Simulation summary

CdS (cadmium sulphide) (P6₃mc, No. 186)
functional: PET-MAD-S 1.6 (machine-learned potential)
volume: 25.4 Å³/atom
measured: CdS (F-43m): volume = 24.81 Å³/atom (diffraction)

Ti₂V₂CN (C2/m, No. 12), -0.5% biaxial strain in the (001) plane
functional: DFT-PBEsol
volume: 11.4 Å³/atom

hcp Ag (P63/mmc), -1.5% biaxial strain in the (11-20) plane
functional: DFT-r2SCAN
volume: 17.1 Å³/atom
measured: unstrained Ag (P63/mmc): volume = 17.81 Å³/atom (diffraction)

SrBi (Cmcm, No. 63)
functional: WC
volume: 36.0 Å³/atom